Simulation summary

crystal  symmetry  case  experiment  functional  bulk modulus B_0 [GPa]
zinc-blende cadmium sulfide  F-43m  (111) in-plane biaxial strain of +1%  unstrained CdS (P63mc): bulk modulus 62 GPa  DFT-PBEsol  58